Simulation summary

Crystal  Symmetry  System  Functional  Remark  Result  measured
ZrCdCu  P-6m2  -  MACE-MPA-0 (machine-learned potential)  without LO-TO splitting  top optical phonon 184 cm-1  -
NaMgBN2  I-4m2  -  PBEsol  -  static permittivity 6.0  -
ZnCdCl4  P2221  -  DD-RSH-CAM  -  theoretical smallest direct gap 6.879 eV  -
Cs2K2ZnBi2  R-3m  -  LDA  -  highest zone-centre vibration of the computed cell 263.2 cm⁻¹  -
Co2Al3  I4/mmm  -  HSE06  -  transverse speed of sound in a polycrystal 4.052 km/s; elastic Debye temperature 580.9 K  -
Ti2Mo2Ru  I4/mmm  -  PBEsol  -  Poisson's ratio (Hill average) 0.286; longitudinal speed of sound in a polycrystal 6.516 km/s; transverse speed of sound in a polycrystal 3.566 km/s; elastic Debye temperature 481.8 K  -
IrRhPt10  I4/mmm  -  PBEsol  -  volume 14.8 Å³/atom  -
Cd3Sn3S2Se4  P-3m1  -  PET-OMat-S (machine-learned potential)  without LO-TO splitting  top optical phonon 219 cm-1  -
In3SnGe2Sb3  R3  -  revTPSS  -  density of states within about 0.4 eV of the Fermi level 0.375 states/eV per atom  -
MgPtP  P-6m2  -  TM  -  energy of formation -0.56 eV/atom  -
CdTl4P4S  R3m  pressurized to 1 GPa  SevenNet-l3i5 (machine-learned potential)  without LO-TO splitting  top optical phonon 310 cm-1  -
Li2MgGeSe2S2  C2  -  PBEsol  -  bulk modulus 37 GPa  -
Mg3ZnO4  Pmmm  -  HSE06  -  theoretical smallest direct gap 5.416 eV  -
TiO  P-62m  -  GFN1-xTB (tight binding)  -  volume 10.1 Å³/atom  TiO (Fm-3m): volume = 9.11 Å³/atom (diffraction)
Ni2CuAl  Fm-3m  -  r2SCAN+rVV10  -  energy of formation -0.36 eV/atom  Ni2CuAl (alloy, Pm-3m): formation enthalpy = -0.4032 eV/atom (high-temperature direct reaction calorimetry)
Cs2CoS2F  P-3m1  -  PBEsol  without LO-TO splitting  top optical phonon 336 cm-1  -
Ca2Ni4B4ON  Cmmm  -  BEEF-vdW  -  energy of formation -0.76 eV/atom  -
Tl3TaS4  I-43m  -  LDA  -  volume 26.2 Å³/atom  volume = 28.20 Å³/atom (diffraction)
NaLi2F3  I4/mmm  -  PBEsol  -  elastic constant C44 13.74 GPa  -
karelianite (vanadium trioxide)  -  -  HSE12s  doubtful  theoretical band gap 2.18 eV  V2O3 (phase not stated): band gap = 0.6 eV (approximate, insulating phase below about 150 K)
Cu2Te2S  C2/m  -  optB86b-vdW  -  density of states within about 0.2 eV of the Fermi level 0.450 states/eV per atom  -
Si2Te  Cmcm  pressurized to 8 GPa  optB88-vdW  -  density of states within about 0.2 eV of the Fermi level 0.261 states/eV per atom  -
In2GaN3  P-3m1  [0001] axis strained uniaxially by +1.5%  PBEsol0  -  theoretical band gap 2.03 eV  -
ScPt2Si2  C2/m  -  r²SCAN  -  density of states within about 0.2 eV of the Fermi level 0.315 states/eV per atom; Drude plasma energy (mean over directions) 4.707 eV; resistivity times mean free path, ρλ (mean over directions) 15.88 10⁻¹⁶ Ω m²  -
Zn3Si  Cmmm  -  PBEsol  -  Poisson's ratio (Hill average) 0.401; longitudinal speed of sound in a polycrystal 4.239 km/s; transverse speed of sound in a polycrystal 1.721 km/s; elastic Debye temperature 238.4 K  -
HfMoS3Te  P3m1  pressurized to 3 GPa  rVV10  -  density of states within about 0.2 eV of the Fermi level 0.669 states/eV per atom  -
CaO (calcia)  P63/mmc  -0.75% isotropic strain within the (0001) plane  r²SCAN  -  theoretical band gap 3.75 eV  unstrained CaO (NaCl type, Fm-3m): band gap = 7.0 eV (approximate value)
GaAl3BP5  R3m  -2% isotropic strain within the (0001) plane  PBEsol  without LO-TO splitting  top optical phonon 718 cm-1  -
Mg4RhCu3  P4/mmm  -  PBEsol  -  bulk modulus 87 GPa  -
LaTi2Ga2  I4/mmm  -  PBEsol  -  net moment 0.31 μB/atom  -
NbAu5  Cmmm  -  MACE-MPA-0 (machine-learned potential)  doubtful: it relaxed to a cell whose proportions differ from the given one's by over 8%  shear modulus (Hill average) 29.13 GPa; Young's modulus (Hill average) 81.86 GPa; Poisson's ratio (Hill average) 0.405; longitudinal speed of sound in a polycrystal 3.330 km/s; transverse speed of sound in a polycrystal 1.330 km/s; elastic Debye temperature 170.8 K  -
In3Al4P4As3  R3m  fixed In3Al4P4Sb3 cell  HSE06  -  theoretical band gap 0.90 eV  -